{"formula": "TiMoN₂", "sg": "P-3m1", "case": "(10-10) surface plane, 4.9 Å thick film", "xc": "PBEsol", "surface energy [J/m²]": 2.12}
{"formula": "Si7Ge", "sg": "P-43m", "case": "neutral Ge-on-Si antisite (next to 1 Ge and 3 Si), 32-atom cell, Si-rich", "xc": "PBE", "defect formation energy [eV]": -0.03}
{"formula": "Zn₃SSe₂", "sg": "P3m1", "case": "neutral Cuᵢ defect, supercell of 24 atoms", "xc": "PBE", "calculated widest gap near the Fermi level [eV]": 0.916, "calculated gap between filled and empty levels [eV]": 0.000}
{"formula": "WIrO₄", "sg": "Cmmm", "case": "neutral V(O) defect (next to 2 Ir and 1 W), 24-atom supercell, elemental reference states", "xc": "PBE", "remark": "doubtful: it includes the strain energy of another functional's geometry", "defect formation energy [eV]": 3.63}
{"formula": "fcc Co", "measured": "Co (cubic close-packed (fcc), nanocrystalline, Fm-3m): ordered moment = 1.8 μB (film, 21.6 nm, for Co, 300 K, SQUID magnetometry)", "xc": "AM05", "density of states within about 0.4 eV of the Fermi level [states/eV per atom]": 1.220, "spin polarisation near the Fermi level [%]": -60.18, "largest spin moment on one atom [μB]": 1.671}
{"formula": "Ge₃As₄", "sg": "P31c", "case": "S(As) defect (site 2 of 4), substitution level 1/16", "xc": "PBEsol", "lattice constant a [Å]": 10.26, "lattice constant c [Å]": 7.404, "mean distance from the doped site to its 3 nearest neighbours [Å]": 2.414, "change in volume per atom [%]": -0.791}
{"formula": "CdI2-type PtO₂", "case": "isolated sheet, 2L", "xc": "HSE06@PBE", "electron affinity [eV]": 5.00}
{"formula": "stishovite (SiO₂)", "sg": "P4₂/mnm", "case": "(001) surface plane, 8.1 Å thick film", "measured": "SiO2 (amorphous): ionisation energy = 9.4 eV", "xc": "PBE+D3(BJ)", "ionization potential [eV]": 6.83}
{"formula": "half-Heusler ScPtSb", "case": "Fe(Pt) defect, substitution level 1/8", "xc": "MACE-MPA-0 (machine-learned potential)", "substitution energy [eV]": 2.54}
{"formula": "K₄Na₄O₂ICl₃", "sg": "Amm2", "xc": "r2SCAN", "energy of formation [eV per atom]": -1.62}
{"formula": "HfZrO₄", "sg": "P-4m2", "case": "neutral V(Hf) defect, supercell of 24 atoms", "xc": "HSE06@PBE", "calculated widest gap near the Fermi level [eV]": 3.208, "calculated gap between filled and empty levels [eV]": 1.433, "net spin moment of the cell [μB]": 4, "largest spin moment on one atom [μB]": 0.409}
{"formula": "HfNbVTiO₈", "sg": "Pmmm", "xc": "PBE", "density of states within about 0.4 eV of the Fermi level [states/eV per atom]": 0.381, "spin polarisation near the Fermi level [%]": 70.23, "largest spin moment on one atom [μB]": 1.188}
{"formula": "NaCl-type AgCl", "case": "(110) surface plane, 21.2 Å thick film", "measured": "AgCl (Fm-3m): ionisation energy = 6 eV (photoemission threshold)", "xc": "PBE", "ionization potential [eV]": 5.41}
{"formula": "GeSi₂N₄", "sg": "Pm", "case": "Sb(Si) defect (site 3 of 4), dopant: Sb, 12.5%", "xc": "PBE", "lattice constant a [Å]": 7.877, "lattice constant b [Å]": 3.053, "lattice constant c [Å]": 7.976, "mean distance from the doped site to its 4 nearest neighbours [Å]": 2.070, "change in volume per atom [%]": 4.568}
{"formula": "monoclinic AlNbO4", "sg": "C2/m", "case": "(100) surface, 11.6 Å film", "xc": "PBEsol", "surface energy [J/m²]": 1.46}
{"formula": "Al3B5N8", "sg": "Cm", "case": "Zn substituting for Al (site 1 of 3), 1 in 6", "xc": "r2SCAN", "calculated widest gap near the Fermi level [eV]": 3.439, "calculated gap between filled and empty levels [eV]": 0.000}